Q: What does r2SCAN+SOC give for the La2Sc2Sb2P (100) surface in I4/mmm (9.6 Å thin film)?
A: The density of states within about 0.2 eV of the Fermi level is 1.128 states/eV per atom.

Q: What does rev-vdW-DF2 give for IrRhCo2 in I-4m2?
A: The density of states within about 0.2 eV of the Fermi level is 1.485 states/eV per atom, the mean Fermi velocity is 3.029 10⁵ m/s, the spin polarisation near the Fermi level is -8.63 % and the largest spin moment on one atom is 1.218 μB.

Task: estimate the HSE06 result for a neutral sulfur vacancy in Hg3ZnS2Se2 in Cmm2 (pure-element reservoirs, 32-atom supercell) (remark: doubtful: it includes the strain energy of another functional's geometry).
Answer: formation energy 1.86 eV

Task: estimate the OFR2 result for the neutral zirconium self-interstitial in Zr3TiWSi3 in P-6c2 (pure-element reservoirs, 32-atom supercell) (remark: doubtful: it includes the strain energy of another functional's geometry).
Answer: formation energy 3.68 eV

Task: estimate the r2SCAN result for a substitutional tin impurity at the arsenic site in a sheet of MnAsS4 (sublattice concentration 1/6).
Answer: work function 5.77 eV

Task: estimate the r2SCAN result for the Au2CuSn3 (11-20) surface in P6322 (7.4 Å thin film).
Answer: mean distance to the nearest neighbour 2.688 Å, distance between the film's outermost nuclei 5.777 Å and shortest distance between two atoms 2.668 Å

Task: estimate the HSE06 result for the ordered Ta0.25Nb0.75Ru (110) surface in P4/mmm (8.6 Å thin film) (remark: doubtful: it includes the strain energy of another functional's geometry).
Answer: surface energy 2.55 J/m²

Q: What does HSE12 give for a substitutional iodine impurity at the sulfur site in BaCu3S3 in R-3 (sublattice concentration 1/12) (remark: doubtful: the average over energy may be far from the value at the Fermi level itself, and can even change the other way)?
A: The density of states within about 0.4 eV of the Fermi level is 0.331 states/eV per atom.

Q: What does PBEsol give for a substitutional arsenic impurity at the nickel site in L12 trinickel silicide (sublattice concentration 1/24)?
A: The substitution energy is 1.76 eV.

Task: estimate the HSE06 result for a substitutional tantalum impurity at the zirconium site in ZrTiSn in P4/nmm (sublattice concentration 1/8).
Answer: substitution energy 1.44 eV

Q: What does r2SCAN give for In4Al7GeAs10Sb2 in P3m1 (middle pair) (remark: doubtful: the reference from which the result counts may be unsound)?
A: The interaction energy of the pair (negative for attraction) is -0.052 eV.

Task: estimate the PBEsol result for a (110)-cut slab of Ta8Zn (t ≈ 14 Å, outermost Ta atoms replaced with Zr).
Answer: work function 4.43 eV

Task: estimate the HSE06 result for a substitutional cobalt impurity at the nickel site in RhNiSi2 in P4mm (Co doping level: 12.5%).
Answer: density of states within about 0.4 eV of the Fermi level 0.289 states/eV per atom

Task: estimate the SevenNet-l3i5 (machine-learned potential) result for the (100) surface of Au4Ag5In in C2/m (21.7 Å film).
Answer: surface energy 0.90 J/m²

Task: estimate the PET-OMat-S (machine-learned potential) result for the (110) surface of SrAuAg in Pnma (6.0 Å film).
Answer: surface energy 0.65 J/m²

Q: What does PBEsol give for NbWO4 in I41md?
A: The elastic constant C33 is 411.8 GPa, the elastic constant C44 is 113.9 GPa, the Poisson's ratio (Hill average) is 0.329, the longitudinal speed of sound in a polycrystal is 7.140 km/s, the transverse speed of sound in a polycrystal is 3.604 km/s and the elastic Debye temperature is 535.6 K.

Q: What does PBEsol give for the (010) surface of Ti4Fe2As3 in Amm2 (5.5 Å film)?
A: The density of states within about 0.2 eV of the Fermi level is 1.177 states/eV per atom, the spin polarisation near the Fermi level is -5.80 % and the largest spin moment on one atom is 2.123 μB.

Task: estimate the PBEsol result for a substitutional cadmium impurity at the sodium site in sodium tetrachlorogallate (NaGaCl4) in P212121 (sublattice concentration 1/4).
Answer: lattice constant a 6.065 Å, lattice constant b 9.950 Å, lattice constant c 10.91 Å, mean distance from the doped site to its 6 nearest neighbours 3.000 Å and change in volume per atom 4.797 %

Q: What does r2SCAN+rVV10 give for the WAs (110) surface in I41md (4.7 Å thin film)?
A: The work function is 4.99 eV.

Q: What does PET-OMAD-S (machine-learned potential) give for Ag3BiSe4 in P-43m?
A: The volume is 27.3 Å³ per atom.

Task: estimate the r2SCAN result for CoAuAgSn2 in P3m1.
Answer: net magnetic moment 0.09 μB per atom

Q: What does vdW-DF2 give for Ti4Ni5Ag3Al4 in P-43m?
A: The density of states within about 0.4 eV of the Fermi level is 0.681 states/eV per atom.

Task: estimate the HSE06 result for Hf9BiSi5 in Cmmm (close pair).
Answer: density of states within about 0.4 eV of the Fermi level 0.446 states/eV per atom

Task: estimate the vdW-DF-cx result for In2SbAsS6Se2 in P1 (remark: doubtful: it includes the strain energy of another functional's geometry).
Answer: energy of mixing from InAsS3Se and InSbS3Se in the P1 structure 1.872 meV/atom

Q: What does HSE06 give for a neutral hydrogen interstitial in cadmium diarsenide (CdAs2) in P41212 (cell size N_atoms = 24)?
A: The theoretical widest gap near the Fermi level is 1.100 eV and the theoretical gap between filled and empty levels is 0.000 eV.
Experiment gives undoped CdAs2 (I4122) a band gap of 0.99 eV (300 K, optical absorption).

Q: What does LDA give for the Sc3Rh2In3 (10-10) surface in P-62m (12.8 Å thin film)?
A: The work function is 3.26 eV.

Q: What does r2SCAN+SOC give for a substitutional potassium impurity at the strontium site in SrY2Al9 in R-3m (sublattice concentration 1/4)?
A: The density of states within about 0.4 eV of the Fermi level is 0.409 states/eV per atom.

Q: What does r2SCAN give for the (10-10) surface of BaAu5 in P6/mmm (16.0 Å film)?
A: The density of states within about 0.2 eV of the Fermi level is 0.339 states/eV per atom.

Task: estimate the PET-OMat-S (machine-learned potential) result for Y4Ni2Si3Ge in Cm.
Answer: shear modulus (Hill average) 58.35 GPa, Young's modulus (Hill average) 145.3 GPa, highest zone-centre vibration of the computed cell 331.2 cm⁻¹, energy of mixing from Y2NiSi2 and Y2NiGe2 in the C2/m structure 5.704 meV/atom, Poisson's ratio (Hill average) 0.245 and longitudinal speed of sound in a polycrystal 5.639 km/s

Q: What does HSE06 give for a neutral oxygen vacancy (next to 1 Fe and 1 Ti) in Sr3TiFe2O9 in P-3m1 (pure-element reservoirs, 45-atom supercell) (remark: doubtful: it includes the strain energy of another functional's geometry)?
A: The formation energy is -0.20 eV.

Q: What does PET-MAD-S 1.6 (machine-learned potential) give for a neutral aluminum-on-gallium antisite defect in Sr5Ga2Al3Sn in P-6m2 (pure-element reservoirs, 33-atom supercell)?
A: The formation energy is 0.58 eV.

Task: estimate the vdW-DF2 result for the Ir2B3 (10-10) surface in P63/mmc (5.4 Å thin film) (remark: doubtful: it includes the strain energy of another functional's geometry).
Answer: surface energy 1.23 J/m²